First-principles data

At the DFT (LDA) level, Ge2Si (Pmn21) (-1.5% uniaxial strain along [001]) shows a calculated E_g of 0.18 eV.
In the lab, unstrained CdS (greenockite, P63mc) shows a band gap of 2.4 eV. At the RPBE level, CdS (cadmium(II) sulfide) (P63mc, hexagonal) (on the lattice of CdSe) shows a calculated E_g of 1.09 eV.
According to DFT-PBE, GeTi2O6 (C222, orthorhombic) (on the lattice of GeHf2O6) has a calculated E_g of 2.89 eV.
At the DFT-r2SCAN level, Heusler ScCu2In (Fm-3m) shows a calculated E_g of 0.00 eV.
According to DFT-PBEsol, GeSi4C5 (R3m, rhombohedral) (at 2.5 GPa) has a calculated E_g of 0.00 eV.
In the lab, CsI (Pm-3m) shows a band gap of 6.2 eV. According to SCAN, CsCl-type CsI (Pm-3m) has a calculated E_g of 4.47 eV.
At the DFT-r2SCAN level, CaZrO3 (Pnma) (on the lattice of CrZrO3) shows a calculated E_g of 4.12 eV.
Experiment gives V2NaO5 (Pmmn) an optical gap of 0.9 eV (single crystal, 300 K, ellipsometry). According to HSE03, alpha′-V2NaO5 has a calculated E_g of 0.97 eV.
At the revTPSS level, Ti3GeO8 (P3m1, trigonal) (+1% biaxial strain in the (11-20) plane) shows a calculated E_g of 3.60 eV.
According to HSE06@PBE, CsO3Cl (Pmn21) (+4.5% biaxial strain in the (100) plane) has a calculated E_g of 7.11 eV.
According to DFT-PBE, V2ZrH4 (I41/a, tetragonal) (+1.2% biaxial strain in the (110) plane) has a calculated E_g of 0.00 eV.
According to LAK, AlV4C3 MAX phase (P63/mmc, hexagonal) has a calculated E_g of 0.00 eV.
When AlGa2N3 (alloy, P63mc) is measured, the band gap is 4.09 eV (film, photoluminescence peak). At the GW (G0W0@PBE) level, AlGa2N3 (P3m1, trigonal) shows a calculated E_g of 3.38 eV.
According to HSE03, Al3YO6 (R-3, rhombohedral) has a calculated E_g of 6.48 eV.
At the PBE0 level, Zn4S3Se (Pm, monoclinic) shows a calculated E_g of 3.52 eV.
At the DFT (LDA) level, Cd3B2Sn3C2 (P-6m2, hexagonal) (+1.6% biaxial strain in the (0001) plane) shows a calculated E_g of 0.00 eV.
As measured, K3Sb (P63/mmc) has a band gap of 1.1 eV (hexagonal, Na3As type, n-type). According to r2SCAN+rVV10, hexagonal tripotassium antimonide has a calculated E_g of 0.71 eV.
At the DFT-HSE06 level, CdBeNI (P3m1, trigonal) (at 5 GPa) shows a calculated E_g of 1.86 eV.
According to DFT (LDA), a sheet of TaSnTiS6 has a calculated E_g of 0.00 eV.
At the DFT-PBE level, a sheet of Sn3NbS8 shows a calculated E_g of 0.00 eV.
At the HSE06@PBE level, SiGeP2O (P21, monoclinic) (+0.5% biaxial strain in the (010) plane) shows a calculated E_g of 2.02 eV.
According to DFT-r2SCAN, a sheet of Mo2NbTaSe8 (+0.75% uniaxial strain in its plane, at right angles to a shortest lattice vector) has a calculated E_g of 0.00 eV.
According to HSE06@PBE, ZrPb2GeN4 (Cm, monoclinic) has a calculated E_g of 2.52 eV.
At the DFT-PBEsol level, PdPt3GeSi3 (Pm, monoclinic) (+1% biaxial strain in the (010) plane) shows a calculated E_g of 0.00 eV.
At the DFT-PBE level, O3-NaScO2 (R-3m) (+1.2% uniaxial strain along [0001]) shows a calculated E_g of 3.97 eV.
According to HSE06@PBE, Ag2HCl (R-3m) has a calculated E_g of 1.10 eV.
At the PBE0 level, tetragonal lead titanium oxide (P4mm, tetragonal) shows a calculated E_g of 3.65 eV.
According to rSCAN, AlGaNAs (Pmm2, orthorhombic) has a calculated E_g of 0.00 eV.
At the mBJ level, GeSi2O6 (C2, monoclinic) shows a calculated E_g of 7.38 eV.
When GeBi2Te4 (R-3m) is measured, the band gap is 0.18 eV. According to DFT-PBE, GeBi2Te4 (I-4m2, tetragonal) has a calculated E_g of 0.00 eV.
At the DFT (LDA) level, tetragonal perovskite VPbO3 (no spin) shows a calculated E_g of 0.00 eV.
At the DFT-r2SCAN level, Al2CoRu (P4/mmm, tetragonal) (-1% uniaxial strain along [110]) shows a calculated E_g of 0.00 eV.